WC run on K2TaNbO6 in Cm, No. 8, +2% uniaxial strain along [001] finished: theoretical minimum direct band gap = 2.693 eV
DFT-HSE06 run on TlBiCl6 in R-3m, No. 166 finished: theoretical minimum direct band gap = 1.925 eV
DFT-r2SCAN run on AgLiCdSiSe4 in I-4, No. 82 finished: theoretical minimum direct band gap = 1.707 eV
DFT-r2SCAN run on ZrSn3O8 in Cm, No. 8 finished: theoretical minimum direct band gap = 2.752 eV
DFT-HSE06 run on ZrSnSi2O8 in I-4, +3% biaxial strain in the (001) plane finished: theoretical minimum direct band gap = 4.419 eV, median optical excitation energy = 11.03 eV
LAK run on Sn2Te3 in P1, No. 1, -0.5% biaxial strain in the (001) plane finished: theoretical minimum direct band gap = 0.832 eV
DFT-PBEsol run on Sr3TiGeO7 in I4mm, No. 107, on the lattice of Sr3TiSnO7 finished: theoretical minimum direct band gap = 2.177 eV
DD-r2SCANH run on IF5 in Cmc2_1, No. 36 finished: theoretical minimum direct band gap = 9.628 eV
GW (G0W0 from r2SCAN) run on stannite Cu2ZnSiTe4 in I-42m, No. 121, +3% biaxial strain in the (110) plane, other dimensions held finished: theoretical minimum direct band gap = 0.735 eV; vs experimental value: unstrained Cu2ZnSiTe4 (tetragonal, I-42m): band gap = 1.47 eV
DFT-HSE06 run on brannerite-type ZnV2O6 in C2/m, +1% uniaxial strain along [001] finished: theoretical minimum direct band gap = 3.718 eV, orientationally averaged effective hole mass (harmonic average) = 1.228 m0; vs experimental value: unstrained ZnV2O6 (C2/m): smallest direct gap = 2.6 eV (powder, diffuse reflectance)
PBEsol+D3 run on ZnSiO3 ilmenite, -1% biaxial strain in the (10-10) plane finished: theoretical minimum direct band gap = 4.326 eV
B3PW91 run on Sn2GeSi5 in Cmm2, No. 35 finished: theoretical minimum direct band gap = 1.126 eV
PBE0 run on Sn4Pb2STe5 in P3m1, No. 156, -1.5% uniaxial strain along [11-20] finished: theoretical minimum direct band gap = 1.131 eV
DFT-HSE06 run on ZnP2 in Pna2_1, No. 33, at 10 GPa finished: theoretical minimum direct band gap = 2.600 eV, orientationally averaged effective hole mass (harmonic average) = 0.375 m0; vs experimental value: ZnP2 (P21/c) at ambient pressure: hole mass = 4.27 m_e (along a, exciton reflectivity and transmission spectra); ZnP2 (P41212) at ambient pressure: smallest direct gap = 2.46 eV (optical spectra)
evGW0@r2SCAN run on Hg2Cd4S3Se3 in P3m1, No. 156, -0.8% biaxial strain in the (0001) plane finished: theoretical minimum direct band gap = 0.845 eV
LC-ωPBE run on YWN3 in C2/m, No. 12 finished: theoretical minimum direct band gap = 6.830 eV
DFT-HSE06 run on scheelite-type YVO4 in I41/a, -4.5% uniaxial strain along [001] finished: theoretical minimum direct band gap = 4.462 eV, E_strained − E_unstrained = 13.90 meV atom⁻¹, σ (uniaxial, tension positive) = -8.435 GPa; vs experimental value: unstrained YVO4 (I41/amd): band gap = 3.78 eV (optical absorption)
HSE06+D3(BJ) run on CH3N3O2S in P-1, at 0.5 GPa finished: theoretical minimum direct band gap = 5.860 eV
GW (G0W0 from r2SCAN) run on Zn3S2Se in P63mc finished: theoretical minimum direct band gap = 3.071 eV
evGW0@r2SCAN run on CsLiZrF6 in P312, -3% biaxial strain in the (0001) plane finished: theoretical minimum direct band gap = 11.02 eV
HSEsol run on Pb3SrTa2O9 in P-3m1, No. 164 finished: theoretical minimum direct band gap = 3.777 eV
DFT (LDA) run on SnSe2 in P2_1/c, No. 14 finished: theoretical minimum direct band gap = 1.469 eV; vs experimental value: SnSe2 (CdI2 type (C6), P-3m1): smallest direct gap = 1.62 eV (direct transition, optical absorption)
HISS+SOC run on AuCoO2 in P63/mmc, -2.25% uniaxial strain along [0001] finished: theoretical minimum direct band gap = 2.418 eV
B3PW91 run on HgCN2 in R-3m, No. 166 finished: theoretical minimum direct band gap = 2.540 eV
HSE06+D3 run on thiourea (CH4N2S) in Pnma, at 1.5 GPa finished: theoretical minimum direct band gap = 4.482 eV
HSE06+D3 run on PbF4 in C2/c, No. 15 finished: theoretical minimum direct band gap = 2.783 eV
DFT-HSE06 run on Zn2Si2P3Sb in C2 finished: theoretical minimum direct band gap = 1.577 eV, orientationally averaged effective hole mass (harmonic average) = 0.241 m0
TASK run on Mg2PbHg4Te7 in R3m, No. 160 finished: theoretical minimum direct band gap = 0.487 eV
HSE06@PBE run on Ga4AlAs5 in I-4, No. 82, +1.5% biaxial strain in the (001) plane, other dimensions held finished: theoretical minimum direct band gap = 1.216 eV; vs experimental value: Al0.2Ga0.8As (alloy, F-43m): band gap = 1.76 eV (film, low temperature, -400 mV bias, photocurrent onset)
DFT-HSE06 run on SrCaCu2As2 in P-3m1, No. 164, -1.5% uniaxial strain along [0001] finished: theoretical minimum direct band gap = 1.150 eV
M06-HF run on PbCdF4 in P4/mmm, No. 123 finished: theoretical minimum direct band gap = 12.38 eV
DFT-PBEsol run on TlVF8 in Amm2, No. 38 finished: theoretical minimum direct band gap = 2.042 eV